Calculated properties

LDA run on half-Heusler LiMgP in #216, uniaxial strain ∥ [110]: -0.5% finished: strain-induced change in total energy = 0.158 meV per atom, uniaxial stress (+ tensile, − compressive) = -0.548 GPa
PW91 run on CsBa2 in #194 finished: density of states within about 0.4 eV of the Fermi energy = 1.013 states/eV per atom
LDA run on MgZrO3 in #99 (remark: doubtful: it relaxed to a cell whose proportions differ from the given one's by over 8%) finished: volume per atom = 13.5 Å³ per atom
PBEsol run on MnS in #194, pressure: 2.5 GPa finished: highest spin moment of any atom = 2.679 Bohr magnetons [experiment: MnS (Fm-3m) at ambient pressure: ordered moment 4.54 μB (powder, for Mn, 4.2 K, neutron diffraction)]
PBE run on Zr3Co2Si7 in #65 finished: volume per atom = 15.0 Å³ per atom
r²SCAN run on YLu2ScO6 in #146, under biaxial strain of +1% in the (11-20) plane finished: lattice strain perpendicular to the (11-20) planes = -0.618 %
PBEsol run on In4Ga2P3Sb3 in #8, under biaxial strain of +0.8% in the (001) plane finished: a-axis length = 14.19 angstrom, cell parameter along the b axis = 4.312 angstrom, unit-cell parameter c = 12.08 angstrom, ρ = 5.238 g/cm3, average distance from each atom to its closest neighbor = 2.538 angstrom, shortest Ga–X distance (X in the first shell) = 2.397 angstrom
PBE run on NiCo2SiGe in P-6m2, -1.5% biaxial strain in the (0001) plane finished: density of states within about 0.2 eV of the Fermi energy = 0.812 states/eV per atom, strain-induced change in total energy = 7.033 meV per atom, mean in-plane stress σ∥ (positive = tensile) = -6.385 GPa
PBEsol+D3(BJ) run on B4N3P in #44 (remark: doubtful) finished: reciprocal of the direction-averaged inverse hole effective mass = 0.432 m₀
GFN1-xTB (tight binding) run on W2S3Se in P-3m1, +2.4% biaxial strain in the (0001) plane finished: volume per atom = 18.2 Å³ per atom
PBEsol run on TiS in P63/mmc, +3% uniaxial strain along [11-20], other dimensions held (remark: without LO-TO splitting) finished: highest-frequency Γ mode without LO–TO splitting = 349 1/cm
LDA run on Ir2Cu3Al3 in #187 finished: density of states within about 0.2 eV of the Fermi energy = 0.396 states/eV per atom